{"formula": "CsMg₄PAs₂", "sg": "P4/mmm", "case": "-2% biaxial strain in the (100) plane", "xc": "HSE", "calculated minimum direct band gap [eV]": 1.849, "E(ε) − E(0) [meV per atom]": 4.826, "half-trace of the in-plane stress tensor (compression negative) [GPa]": -1.516}
{"formula": "Ba4PI5", "sg": "C2/m", "xc": "r²SCAN", "mean clamped-ion dielectric constant": 3.785, "isotropically averaged refractive index n(λ → ∞)": 1.945}
{"formula": "ScNb₃Zr₂", "sg": "P-62m", "xc": "GGA-PBEsol", "ΔEf [eV atom⁻¹]": 0.23}
{"formula": "HfZrMoCu", "sg": "F-43m", "xc": "GGA-PBEsol", "θD from elastic constants [K]": 309.8}
{"formula": "Zr₆PtAl₂", "sg": "P-62m", "xc": "r²SCAN", "volume per atom [Å³/atom]": 21.0}
{"formula": "NbIrLi", "sg": "P-62m", "xc": "GGA-PBEsol", "lowest zone-centre optic mode frequency (negative when imaginary) [cm⁻¹]": -47.07}
{"formula": "CsLiHgSe₂", "sg": "I-4m2", "xc": "GGA-PBEsol", "orientationally averaged effective hole mass (harmonic average) [m_0]": 0.333, "Hill-averaged shear modulus GH [GPa]": 14.53, "VRH-averaged elastic modulus E [GPa]": 36.47, "C11 [GPa]": 54.96, "C12 [GPa]": 9.95}
{"formula": "LiZnPO4", "sg": "I-4", "xc": "PET-OMAD-S+D3(BJ) (machine-learned potential)", "volume per atom [Å³/atom]": 11.5, "expt.": "LiZnPO4 (Cc): volume 11.97 Å³/atom (diffraction)"}
{"formula": "TiWMoIr", "sg": "F-43m", "xc": "PET-OMat-S (machine-learned potential)", "lowest zone-centre optic mode frequency (negative when imaginary) [cm⁻¹]": 127.5}
{"formula": "Ag₄Al₃", "sg": "Immm", "case": "+1% biaxial strain in the (001) plane", "xc": "GGA-PBEsol", "calculated band gap Eg [eV]": 0.00}
{"formula": "ordered Ba₀.₅Sr₀.₅HN", "sg": "Amm2", "xc": "GGA-PBEsol", "remark": "doubtful", "static εr": 19.9}
{"formula": "WMo₂", "sg": "P-1", "case": "+1.5% biaxial strain in the (010) plane", "xc": "r²SCAN", "lowest zone-centre optic mode frequency (negative when imaginary) [cm⁻¹]": 119.8}
{"formula": "KHfO₃", "sg": "C2/m", "xc": "MACE-MPA-0 (machine-learned potential)", "lowest zone-centre optic mode frequency (negative when imaginary) [cm⁻¹]": 87.43}
{"formula": "ordered Ga₀.₇₅Al₀.₂₅P₀.₅Sb₀.₅", "sg": "Cmm2", "case": "+4.5% uniaxial strain along [001]", "xc": "GW (G₀W₀@HSE06)", "calculated minimum direct band gap [eV]": 0.988}
{"formula": "MgZnPbSnTe₄", "sg": "P2/m", "xc": "GGA-PBEsol", "K0 [GPa]": 50}
{"formula": "Y₂LuAlO", "sg": "P4/mmm", "case": "at 5 GPa", "xc": "GGA-PBEsol", "volume per atom [Å³/atom]": 19.0}
{"formula": "Hg₂ZnSSe₂", "sg": "Imm2", "xc": "MACE-MPA-0 (machine-learned potential)", "ΔEf [eV atom⁻¹]": -0.36}
{"formula": "ordered BaSe₀.₂₅Te₀.₇₅", "sg": "Cmmm", "xc": "GW (G₀W₀@r²SCAN)", "calculated band gap Eg [eV]": 2.68}
{"formula": "ordered CsGaBr₀.₅Cl₂.₅", "sg": "P1", "xc": "GGA-PBEsol", "volume per atom [Å³/atom]": 34.5}
{"formula": "MgCdZnSe₃", "sg": "Imm2", "xc": "optPBE-vdW", "calculated band gap Eg [eV]": 1.17}
{"formula": "VCrB₂", "sg": "Amm2", "case": "at 5 GPa", "xc": "PET-MAD-S 1.6 (machine-learned potential)", "lowest zone-centre optic mode frequency (negative when imaginary) [cm⁻¹]": 285.7}
{"formula": "HgTe", "sg": "F-43m", "case": "-4.5% biaxial strain in the (001) plane, other dimensions held", "xc": "r²SCAN", "average nearest-neighbor distance [Å]": 2.762, "smallest first-neighbour distance of tellurium [Å]": 2.762, "distance from tellurium to the furthest atom in its first coordination sphere [Å]": 2.762}
{"formula": "ScAs₃Se₆", "sg": "R3m", "case": "on the lattice of ScSb3Se6", "xc": "rVV10", "lowest zone-centre optic mode frequency (negative when imaginary) [cm⁻¹]": -82.83}
{"formula": "CdZr₂Al", "sg": "P4/mmm", "xc": "BEEF-vdW", "volume per atom [Å³/atom]": 20.6}